Computed values

Compound  Symmetry  System  Theory  Remark  Result  measured
CoPd  P-6m2  -  MEAM (force field)  -  mean atomic volume 13.2 Å³/atom  -
1T-TiSe2  P-3m1  neutral Ti vacancy, 27-atom cell, Ti-rich  PET-OMat-S (machine-learned potential)  doubtful: it includes the strain energy of another functional's geometry  defect formation energy 5.06 eV  -
K<sub>2</sub>Au<sub>8</sub>Sn<sub>3</sub>Ge  Fmm2  -  PBE  -  electronic DOS in a window of about ±0.4 eV centered on the Fermi energy 0.339 states/eV per atom  -
ZnAl<sub>6</sub>SiN<sub>8</sub>  Pm  neutral Zn-on-N antisite (Zn<sub>N</sub>) (site 5 of 6), 32-atom cell, μ<sub>i</sub> = μ<sub>i</sub>(pure element)  MACE-MPA-0+D3(BJ) (machine-learned potential)  -  defect formation energy 8.75 eV  -
InAlO<sub>3</sub>  C2/m  -  LDA  -  CBM effective mass 0.28 m0  -
WMoSi<sub>4</sub> (110) surface  Cmme  5.9-Å-thick slab  PBE  -  vacuum work function 4.83 eV  -
LaYAl2O6  R32  -  r2SCAN  -  unit-cell parameter a 5.320 Å; c-axis lattice parameter 12.91 Å  -
FeCo  -  (110)-oriented slab, ca. 10 Å thick, outermost cobalt exchanged for titanium  WC  doubtful  computed E<sub>gap</sub> 0.00 eV  -
Au<sub>2</sub>Cu  P-3m1  -  SevenNet-0 (machine-learned potential)  -  ΔH<sub>f</sub> -0.01 eV per atom  -
InGaAlAs<sub>3</sub>  P3m1  neutral As-on-In antisite (As<sub>In</sub>), 24-atom cell, μ<sub>i</sub> = μ<sub>i</sub>(pure element)  MACE-MPA-0 (machine-learned potential)  -  defect formation energy 1.21 eV  -
Nb<sub>4</sub>N<sub>5</sub> (001) surface  I4/m  8.6-Å-thick slab  rev-vdW-DF2  -  computed E<sub>gap</sub> 0.00 eV  -
InScN2  Pna21  (010) surface, 10.6 Å film  PBEsol  -  ionization energy 4.54 eV  -
MnP-type NiSi  Pnma  -  PBEsol  -  unit-cell parameter a 5.119 Å; b lattice parameter 3.350 Å; c-axis lattice parameter 5.508 Å  a = 5.186, b = 3.331, c = 5.625 Å (powder X-ray diffraction, on the paper's own axes)
InAuNiSn  P3m1  (11-20) surface, 6.2 Å film  r2SCAN  -  computed E<sub>gap</sub> 0.00 eV  -
SiGe  Pmna  neutral Si-on-Ge antisite (Si<sub>Ge</sub>), Ge-rich chemical potentials, 32 atoms per supercell, biaxial ε<sub>∥</sub> = -3% in (001)  PBEsol  -  defect formation energy -0.10 eV  -
MAX-phase Ti<sub>2</sub>AlN  -  substitutional Sn impurity at the Ti site (Sn<sub>Ti</sub>), sublattice concentration 1/16  RPBE  doubtful: it includes the strain energy of another functional's geometry  ΔE<sub>sub</sub> 4.11 eV  -
PbGeCl4  C2/m  -  PBE  -  computed E<sub>gap</sub> 2.98 eV  -
hexagonal La<sub>2</sub>O<sub>3</sub> (0001) surface  -  18.1-Å-thick slab  HSE06@PBE  -  ionization energy 6.58 eV  -
monoclinic CoGe  -  -  PBE  -  minimum atomic pair distance r<sub>min</sub> 2.377 Å  -
GeSSe  P3m1  substitutional P impurity at the Se site (P<sub>Se</sub>), sublattice concentration 1/9  PBE+D3  doubtful: it includes the strain energy of another functional's geometry  ΔE<sub>sub</sub> 1.29 eV  -
RuMo (11-20) surface  R-3m  5.5-Å-thick slab  PBE  -  surface energy σ 2.52 J m-2  -
SnSi<sub>2</sub>GeO<sub>8</sub>  P1  -  r2SCAN+D3(BJ)  -  computed E<sub>gap</sub> 3.92 eV  -
InAlSb<sub>2</sub>  Cm  -  PET-OMat-S (machine-learned potential)  -  ΔH<sub>f</sub> 0.04 eV per atom  -
AgBiAsCl  R3m  2D form, N = 2 layers  r2SCAN+D3(BJ)  doubtful  vacuum work function 3.61 eV  -
Al<sub>8</sub>P<sub>4</sub>Sb<sub>3</sub>As  R3m  neutral Al-on-P antisite (Al<sub>P</sub>) (site 2 of 2), 32-atom cell, μ<sub>i</sub> = μ<sub>i</sub>(pure element)  PBEsol  -  defect formation energy 3.37 eV  -
SrSnSe<sub>2</sub>  R-3m  -  PBE  -  ΔH<sub>f</sub> -1.21 eV per atom  -
CeCuSb2  P4/nmm  (100) surface, 4.3 Å film  PBEsol  -  vacuum work function 3.88 eV  -
GeSi<sub>5</sub>N<sub>8</sub>  Pm  substitutional Al impurity at the Si site (Al<sub>Si</sub>) (site 3 of 5), sublattice concentration 1/10  RPBE  doubtful: it includes the strain energy of another functional's geometry  ΔE<sub>sub</sub> 0.84 eV  -
cubic Ag2O  Pn-3m  neutral Li interstitial, 24-atom cell, Ag-rich  PBEsol  -  defect formation energy -1.26 eV  -
WGeSi (001) surface  C2/m  18.1-Å-thick slab  PBE  -  electronic DOS in a window of about ±0.2 eV centered on the Fermi energy 0.355 states/eV per atom  -
MgZn<sub>2</sub>S<sub>3</sub> (11-20) surface  P3m1  3.9-Å-thick slab  PBEsol  -  surface energy σ 0.44 J m-2  -
NiAgCu<sub>2</sub> (010) surface  P2<sub>1</sub>/m  4.0-Å-thick slab  MACE-MPA-0 (machine-learned potential)  -  surface energy σ 1.28 J m-2  -